When the (11-20) surface of ScInN2 in P3m1 (3.6 Å film) is calculated with r2SCAN meta-GGA, the calculated E<sub>gap</sub> is 1.84 eV.
When WMoS2Se2 (alloy, P63/mmc) is measured, the optical gap is 1.74 eV (nanostructure, UV-Vis absorbance). When a 2D form of WMoS<sub>2</sub>Se<sub>2</sub> in Cm (1 ML) is calculated with DFT-LDA, the calculated E<sub>gap</sub> is 1.50 eV.
In experiments on GaTe0.5Se0.5 (alloy, monoclinic, C2/m), the band gap is 1.8 eV (nanostructure, photoluminescence). When ordered GaTe<sub>0.5</sub>Se<sub>0.5</sub> in Cm is calculated with HSE06@PBE, the calculated E<sub>gap</sub> is 1.27 eV.
We ran AM05 on the (0 1 0) surface of ZrPtSi in Pnma (5.9 Å thick layer) and found that its calculated E<sub>gap</sub> is 0.00 eV.
In the lab, HfAl3 (I4/mmm) shows a band gap of 0 eV (metallic, no gap). We ran DFT (PBE) on D023 HfAl3 in I4/mmm (remark: doubtful: it relaxed to a cell whose proportions differ from the given one's by over 8%) and found that its calculated E<sub>gap</sub> is 0.00 eV.
We ran LDA (VWN) on SrInCdSb2 in P3m1 and found that its calculated E<sub>gap</sub> is 0.00 eV.
When ordered Ga<sub>0.5</sub>Al<sub>0.5</sub>As in Pmn2<sub>1</sub> is calculated with DFT (PBE), the calculated E<sub>gap</sub> is 0.92 eV.
When the (0 0 1) surface of dibarium stannate in I4/mmm (20.2 Å thick layer) is calculated with HSE06@PBE, the calculated E<sub>gap</sub> is 3.79 eV.
When a 2D form of GaBi<sub>2</sub>SbTe<sub>6</sub> is calculated with DFT (PBE), the calculated E<sub>gap</sub> is 0.24 eV.
When the (111) surface of L12 MgAg3 in Pm-3m (7.1 Å film) is calculated with r2SCAN meta-GGA, the calculated E<sub>gap</sub> is 0.00 eV.
Measurements on Si0.5Ge0.5 (alloy, amorphous) find an optical gap of 1.45 eV (film, hydrogenated a-Si,Ge:H, about 50 at.% Ge, glow discharge, Tauc plot). We ran DFT (PBE) on ordered Si<sub>0.5</sub>Ge<sub>0.5</sub> in Pmna and found that its calculated E<sub>gap</sub> is 0.46 eV.
As measured, HfN (Fm-3m) has a band gap of 0 eV (a metal, no gap). We ran SCAN on hafnium(III) nitride in I4/mmm and found that its calculated E<sub>gap</sub> is 0.00 eV.
When SnBiSbTe<sub>4</sub> in R3m is calculated with HSE06 hybrid DFT, the calculated E<sub>gap</sub> is 0.48 eV.
When a sheet of TiSSe is calculated with HSE06 hybrid DFT, the calculated E<sub>gap</sub> is 1.28 eV.
We ran r2SCAN meta-GGA on the (11-20) surface of ZnInAlO<sub>4</sub> in R3m (8.2 Å thick layer) and found that its calculated E<sub>gap</sub> is 2.26 eV.
We ran DFT (PBEsol) on the (10-10) surface of Sc<sub>2</sub>InN<sub>3</sub> in P-3m1 (11.2 Å thick layer) and found that its calculated E<sub>gap</sub> is 0.32 eV.
We ran optB88-vdW on the (0001) surface of Pt<sub>2</sub>Bi<sub>3</sub>Sb in R-3 (11.9 Å thick layer) and found that its calculated E<sub>gap</sub> is 0.00 eV.
In experiments on bulk GeO2 (hexagonal, quartz type, P3121), the band gap is 6.6 eV. We ran HSE06@PBE on the (0001) surface of alpha-quartz GeO2 in P3121 (9.5 Å film) and found that its calculated E<sub>gap</sub> is 5.41 eV.
When AlIn<sub>2</sub>GaN<sub>4</sub> in P-42m is calculated with DFT-LDA, the calculated E<sub>gap</sub> is 0.91 eV.
When the (11-20) surface of InGaAsSb in R3m (6.6 Å thick layer) is calculated with DFT (PBE), the calculated E<sub>gap</sub> is 0.36 eV.
We ran HSE06@PBE on ZrOTe in P213 and found that its calculated E<sub>gap</sub> is 2.17 eV.
We ran HSE06@PBE on a sheet of AsN in Cmc21 (3 layers) and found that its calculated E<sub>gap</sub> is 2.31 eV.
When the (0 0 1) surface of CdSbS<sub>2</sub>Cl in Pnma (6.4 Å thick layer) is calculated with DFT (PBE), the calculated E<sub>gap</sub> is 1.19 eV.
We ran HSE03 on hexagonal antiperovskite Ba<sub>3</sub>NSb and found that its calculated E<sub>gap</sub> is 1.21 eV.